ordered Na0.5Li0.5ScS2 (P3m1), 8 GPa / GW (G0W0@r2SCAN) / calculated lowest direct band-gap energy E_dir 3.921 eV
C22H4F8O2 (P-1), at 2 GPa / HISS / calculated lowest direct band-gap energy E_dir 2.890 eV
aluminium niobate (AlNbO4) (Cmcm), at the lattice parameters of AlVO4 / HSE06 / calculated lowest direct band-gap energy E_dir 5.100 eV
La3Al15Zr5O37 (Cc), at the lattice parameters of La3Al15Ti5O37 / HISS (remark: doubtful: the cells may differ in a second way, such as a distortion that only some of them made, so their differences needn't come from the stated change) / calculated lowest direct band-gap energy E_dir 6.231 eV
zirconium oxide (ZrO2) (P3_121) / PBEsol / calculated lowest direct band-gap energy E_dir 4.761 eV [measured: ZrO2 (monoclinic, P21/c): smallest direct gap = 5.3 eV (electron energy loss spectroscopy)]
barium titanium selenide (BaTiSe3) (P3m1), at the lattice parameters of BaTiS3 / WC / calculated lowest direct band-gap energy E_dir 0.533 eV [measured: unstrained BaTiSe3 (P31c): band gap = 0.2 eV (lowest absorption edge in polarised infrared transmission)]
ordered In0.4Al0.6As0.6Sb0.4 (Imm2) / PBE0 / calculated lowest direct band-gap energy E_dir 1.689 eV
BaSrCa2As2O (I4mm) / HSE06 / calculated lowest direct band-gap energy E_dir 1.469 eV
ordered In0.25Al0.75P (Amm2) / RS-DDH / calculated lowest direct band-gap energy E_dir 2.154 eV
Sr2MgO2I2 (C2/m) / RS-DDH / calculated lowest direct band-gap energy E_dir 5.288 eV
Pb2HgSnS4 (R-3m) / HSE06 / calculated lowest direct band-gap energy E_dir 0.735 eV
SrGe2I6 (C2/m), -2% biaxial strain in the (001) plane / HSE06 / calculated lowest direct band-gap energy E_dir 3.140 eV
Na2Te5 (C2/m) / HSE12s / calculated lowest direct band-gap energy E_dir 0.631 eV
C4H8N2S3 (P2_1), 3 GPa / GW (G0W0@r2SCAN) / calculated lowest direct band-gap energy E_dir 3.206 eV
tetragonal strontium titanium oxide (I4/mcm), biaxial ε_∥ = -3%, (001) plane / PBEsol0 / calculated lowest direct band-gap energy E_dir 4.341 eV [measured: unstrained SrTiO3 (perovskite, I4/mcm): band gap = 3.26 eV (single crystal, 3 K, optical absorption)]
alpha-zinc phosphide (P4_2/nmc), -1.2% axial strain in the [001] direction / mBJ / calculated lowest direct band-gap energy E_dir 1.260 eV [measured: unstrained Zn3P2 (P42/nmc): band gap = 1.5 eV]